First-principles data

| compound | space group | case | method | result | expt. |
|---|---|---|---|---|---|
| tetragonal Fe5CoGaGe | No. 123 | - | r²SCAN | magnetic moment 1.86 μ_B/atom | - |
| MgTi3N | Pm-3m | - | r²SCAN | mass per unit volume 4.14 g/cm3; decomposition energy ΔEd (compound minus competing phases) 97 meV per atom; E_coh 4.89 eV/atom; total DOS at the Fermi energy 0.59 per eV per atom | - |
| SrCaCoN2 | C2/m | (11-1) surface | r²SCAN | specific surface energy 0.81 J/m² | - |
| AlF3 | Pm-3m | - | r²SCAN | B0 136 GPa | AlF3 (R-3c): bulk modulus 53.06 GPa (powder, 295 K, diamond-anvil X-ray diffraction) |
| trigonal Al2WO6 | No. 162 | - | G0W0@r²SCAN | G0W0-corrected r2SCAN minimum direct band gap 4.56 eV; r2SCAN-based G0W0 direct–fundamental gap difference 0.44 eV | - |
| MgV3O9 | C2/c | - | r²SCAN | stabilisation energy of the lowest-energy order found (collinear or non-collinear) with respect to the candidate's own magnetic order 0.0 meV per magnetic atom; energy lowering due to spin noncollinearity with the structure frozen 0.0 meV per magnetic atom; noncollinear stabilization energy relative to the most stable collinear configuration 0.0 meV per magnetic atom; stabilisation energy of non-coplanar magnetic order with respect to the lowest-energy planar or collinear order 0.0 meV per magnetic atom; stabilization energy of the lowest collinear or noncollinear state relative to the ferromagnet 0.0 meV per magnetic atom; magnetisation with non-collinear order allowed 0.06 T | - |
| hexagonal Sc2Te | No. 194 | - | r²SCAN+rVV10 | maximum on-site magnetic moment 0.36 Bohr magnetons; spontaneous magnetization 0.00 T; spin polarization ratio at the Fermi energy (absolute value) 0.00 %; FM stabilisation energy against the most favourable competing order -10 meV per magnetic atom | - |
| Ti2Mn3Al | P63/mmc | double counting: fixed, bands: pbesol, kelvin: 600 | PBEsol+DMFT at 600 K with a fixed double counting | relative DMFT spectral weight of the magnetic ions at the poorer gap edge (taken as 0 for no gap or a gap set by a wide band) 0.00 % | - |
| orthorhombic CoPtGa2O6 | No. 54 | - | r²SCAN+U | ΔHf -1.56 eV/atom | - |
| FeGeSi | Cmce | - | r²SCAN | calculated band gap Eg 0.66 eV | - |
| TiNi5Ge | I4mm | - | r²SCAN | average volume per atom 11.4 Å³ per atom | - |
| monoclinic Zn3Te2Se | No. 9 | - | HSE | calculated band gap Eg 2.23 eV | - |
| Y3AlN4 | I4/mmm | - | r²SCAN | mass per unit volume 5.44 g/cm3; decomposition energy ΔEd (compound minus competing phases) 314 meV per atom; E_coh 5.95 eV/atom | - |
| tetragonal ScCoPdIn | No. 129 | - | r²SCAN+rVV10 | min. optical phonon freq. (Γ point) 88 1/cm; highest zone-centre vibrational wavenumber excluding the longitudinal-optical (LO) shift 254 1/cm | - |
| Bi4O7 | Cmcm | - | G0W0@r²SCAN (with r²SCAN's spin-orbit coupling added) | calculated Eg^dir (G0W0+SOC) 1.81 eV; calculated G0W0+SOC direct–fundamental gap difference 0.19 eV | - |
| hexagonal YN | No. 194 | - | r²SCAN | calculated band gap Eg 0.17 eV | YN (Fm-3m): band gap 1.5 eV |
| antiperovskite Rb3AuO | No. 221 | - | HSE | calculated lowest direct bandgap 1.12 eV | - |
| orthorhombic Li2NiN | No. 63 | - | GGA-PBEsol | ΔHf -0.31 eV/atom | - |
| monoclinic Sc2NbO5 | No. 12 | - | r²SCAN | ΔHf -3.39 eV/atom | - |
| triclinic Rb2Pt3TiI6Cl6 | No. 2 | - | r²SCAN | ΔHf -1.11 eV/atom | - |
| orthorhombic YIn3O6 | No. 54 | - | r²SCAN | magnetic moment 0.00 μ_B/atom | - |
| cubic Ta6Mn23 | No. 225 | - | r²SCAN | shear modulus 87 GPa; elastic modulus (E) 207 GPa | - |
| orthorhombic ZrOSe | No. 62 | - | r²SCAN+rVV10 | shear modulus 59 GPa; elastic modulus (E) 149 GPa | - |
| (120)-oriented triclinic AgSbTe surface | No. 2 | - | r²SCAN+rVV10 | specific surface energy 0.39 J/m² | - |
| monoclinic FeSc2Te4 | No. 10 | - | r²SCAN+rVV10 | mass per unit volume 5.64 g/cm3; E_coh 4.33 eV/atom | - |
| monoclinic Cu3Be2O5 | No. 5 | - | r²SCAN+U | mass per unit volume 5.25 g/cm3; decomposition energy ΔEd (compound minus competing phases) 224 meV per atom | - |
| Sc2GaTiO5 | P2/c | - | r²SCAN+U | ΔHf -3.22 eV/atom | - |
| monoclinic CuBSeS | No. 9 | - | r²SCAN | shear modulus 61 GPa; elastic modulus (E) 154 GPa | - |
| GaGeAs2 | Cm | - | r²SCAN | mass per unit volume 4.74 g/cm3; decomposition energy ΔEd (compound minus competing phases) 127 meV per atom; E_coh 3.24 eV/atom | - |
| triclinic CuHf2O5 | No. 2 | - | r²SCAN | average volume per atom 11.5 Å³ per atom | - |
| Tl4TiO4 | I-4 | - | r²SCAN | ΔHf -1.58 eV/atom | - |
| monoclinic MgGaAlSnAs4 | No. 7 | - | r²SCAN+rVV10 | magnetic moment 0.00 μ_B/atom | - |